DFT results

At the r2SCAN level, K₄SbTaO₆ (space group P3) shows a volume of 17 Å³ per atom. At the SevenNet-0+D3(BJ) (machine-learned potential) level, ZnTe (space group R3m) shows a volume of 28 Å³ per atom. As measured, ZnTe (F-43m) has a volume of 28.22 Å³/atom (diffraction). At the PET-OMat-S (machine-learned potential) level, marcasite-type CoSb₂ shows a volume of 20 Å³ per atom. According to PBE, vacancy-ordered double perovskite SnCs₂I₆ has a volume of 49 Å³ per atom. As measured, it has a volume of 43.67 Å³/atom (293 K, diffraction). According to PET-OMAD-S (machine-learned potential), Al₂LuLaO₆ (space group I4̄2m) (+2.4% [001] uniaxial strain) has a volume of 11 Å³ per atom. According to r2SCAN, SnGeSi2O8 (space group P1) has a volume of 18 Å³ per atom. At the r2SCAN level, gray antimony (Sb) shows a volume of 31 Å³ per atom. Experimentally, it has a volume of 30.14 Å³/atom (diffraction). At the PET-OMat-S (machine-learned potential) level, Fe5Co2PtNi2 (space group P4/mmm) shows a volume of 12 Å³ per atom. According to MEAM (force field), CoNi3 (space group Cmmm) (-1% biaxial strain in the (001) plane) has a volume of 11 Å³ per atom. According to PBE, Fe₃Mn₃Ge₂ (space group R3̄m) (remark: doubtful) has a volume of 12 Å³ per atom. At the rigid-ion Morse (force field) level, TiSnBa₂O₆ (space group Fm3̄m) (-1% [110] uniaxial strain) shows a volume of 13 Å³ per atom. At the PBE level, InAuNi (space group P6₃/mmc) shows a volume of 17 Å³ per atom.